First-principles data

[rev-vdW-DF2] monoclinic Se1 Te1 Zr1 (Cm, monoclinic): atomic volume = 27.8 Å^3/atom
[r2SCAN meta-GGA] rhombohedral Fe1 Ir2 Zn1 (R3̄m, rhombohedral), spin arrangement: tetrahedral: largest atomic spin magnetic moment = 3.143 Bohr magnetons
[r²SCAN+D3(BJ)] monoclinic C₈H₈N₂O₂ (C2/c, monoclinic), at p = 3 GPa (remark: doubtful): reciprocal of the direction-averaged inverse hole effective mass = 2.533 mₑ
[r²SCAN+rVV10] Au6Si2O7 (C2/m) (remark: doubtful: it includes the strain energy of another functional's geometry): formation energy from the elements = -0.96 eV/atom
[BEEF-vdW] tetragonal N1 Nb1 O1 Pd1 (P4/nmm, tetragonal): formation energy from the elements = -0.35 eV/atom
[sX-LDA] tetragonal Al1 Li1 Se4 Zn2 (I4̄, tetragonal), same cell size and shape as LiCd₂AlSe₄: effective mass of electrons = 0.18 mₑ
[MACE-MPA-0 (machine-learned potential)] monoclinic Cu1 Ni2 Se4 (C2/m, monoclinic): B_0 = 69 GPa
[TM] tetragonal Al2 Co2 Rh1 Ru1 Ti2 (P4̄m2, tetragonal): electronic DOS in a window of about ±0.2 eV centered on the Fermi energy = 0.321 states/eV per atom, spin polarisation near the Fermi level = 87.05 %, largest atomic spin magnetic moment = 0.722 Bohr magnetons
[DFT (PBEsol)] tetragonal C1 La2 Mg2 Sb2 (I4/mmm, tetragonal): elastic stiffness constant C33 = 107.4 GPa, elastic stiffness constant C44 = 23.38 GPa, Poisson's ratio ν_H in the Hill approximation = 0.243, longitudinal acoustic velocity (polycrystalline average) = 4.393 km/s, transverse wave speed c_T in a polycrystalline solid = 2.558 km/s, Debye temperature from elastic wave velocities = 291.6 K
[r²SCAN-L] Ti2TaSe2Te4 (P3m1) (remark: doubtful: it includes the strain energy of another functional's geometry): formation energy from the elements = -0.70 eV/atom
[DFT-LDA] tetragonal Fe5 Mn2 Ti1 (I4/mmm, tetragonal), at p = 2.5 GPa: electronic DOS in a window of about ±0.2 eV centered on the Fermi energy = 1.241 states/eV per atom, spin polarisation near the Fermi level = -21.86 %, largest atomic spin magnetic moment = 0.778 Bohr magnetons
[DFT (PBEsol)] orthorhombic B2 Fe1 (Pmmn, orthorhombic): formation energy from the elements = -0.32 eV/atom
[r2SCAN meta-GGA] orthorhombic N2 Zn3 (Fmmm, orthorhombic): lattice parameter a = 4.367 Å, lattice parameter b = 4.375 Å, lattice constant c = 12.22 Å, mass density = 6.379 g cm⁻³, average distance from each atom to its closest neighbor = 1.962 Å, shortest bond length from Zn to its first coordination sphere = 1.840 Å; vs experiment: N2 Zn3 (cubic, Ia-3): density 6.22 g/cm³ (298 K)
[r²SCAN+SOC] monoclinic C2 I4 O2 Pt2 (C2/c, monoclinic), (010)-plane biaxial strain: -0.8%: theoretical electronic band gap = 1.75 eV
[OFR2] hexagonal Ru1 Sc6 Se2 (P6̄2m, hexagonal): theoretical electronic band gap = 0.00 eV
[HSE06 hybrid DFT] tetragonal O4 Te1 Tl2 (I4/mmm, tetragonal): theoretical E_g (direct) = 2.740 eV, reciprocal of the direction-averaged inverse hole effective mass = 0.762 mₑ
[r2SCAN meta-GGA] cubic As1 Bi3 Rh4 Ti4 (P4̄3m, cubic): atomic volume = 19.3 Å^3/atom
[HSE06 hybrid DFT] cubic Re3 Si1 (Pm3̄n, cubic): electronic DOS in a window of about ±0.2 eV centered on the Fermi energy = 0.718 states/eV per atom
[SevenNet-0 (machine-learned potential)] trigonal ordered Hf₀.₇₅Ti₀.₂₅Pd₃ (P3̄m1, trigonal): lowest zone-center optical phonon frequency (negative if imaginary) = 33.02 1/cm
[MACE-MPA-0 (machine-learned potential)] rhombohedral Cd3 Pb1 S3 Te1 (R3m, rhombohedral): atomic volume = 30.3 Å^3/atom
[TASK] tetragonal Br3 Cs1 Sn1 (P4/mbm, tetragonal): absorption edge at α = 10 μm⁻¹ = 2.751 eV, spectral reflectance at 589 nm = 16.94 %, index of refraction n for 589 nm light = 2.368, absorption index k at 589 nm = 0.247, index of refraction n for 193 nm light = 1.258, absorption index k at 193 nm = 0.685
[PET-OMAD-S (machine-learned potential)] monoclinic ordered CuSn₁.₅Ge₀.₅Te₃ (C2/m, monoclinic): B_0 = 57 GPa
[r2SCAN meta-GGA] rhombohedral Ba1 O3 Sn1 (R3̄m, rhombohedral): Voigt–Reuss–Hill shear modulus = 41.10 GPa, VRH Young's modulus = 109.1 GPa, elastic stiffness constant C11 = 178.1 GPa, elastic stiffness constant C12 = 61.82 GPa, elastic stiffness constant C13 = 59.30 GPa; vs experiment: Ba1 O3 Sn1 (Pm-3m): shear modulus 99.9 GPa (ceramic, 298 K, 95% dense), Young's modulus 244 GPa (powder, ultrasonic pulse-echo)
[revM11] monoclinic ordered RbAuSe₀.₅S₂.₅ (C2, monoclinic), same cell size and shape as K₂Au₂SeS₅: theoretical E_g (direct) = 7.733 eV
[r²SCAN+D3(BJ)] monoclinic C2 Hg1 N2 Se2 (P2₁/c, monoclinic), uniaxially strained by -2% along [010]: atomic volume = 21.1 Å^3/atom
[optB88-vdW] orthorhombic Ag1 Nb6 Pd3 (Amm2, orthorhombic): formation energy from the elements = -0.17 eV/atom
[DD-r²SCANH] C3H6N10O3 (P1): theoretical E_g (direct) = 3.716 eV
[BEEF-vdW] GdSH (P4/nmm): magnetization M = 2.33 μB per atom
[MN12-SX] cubic F6 Fr2 Pd1 (Fm3̄m, cubic): theoretical E_g (direct) = 5.609 eV, median ħω of optical transitions = 14.93 eV
[SevenNet-0 (machine-learned potential)] orthorhombic Ba4 Bi1 Ni1 O8 (Cmmm, orthorhombic): atomic volume = 17.2 Å^3/atom
[DFT (PBEsol)] Co2Ni2AgAl5 (P2/m), at 4 GPa: atomic volume = 12.1 Å^3/atom
[vdW-DF3-opt1] KPdF6 (R-3m), -2.4% uniaxial strain along [1-100]: electronic DOS in a window of about ±0.2 eV centered on the Fermi energy = 1.084 states/eV per atom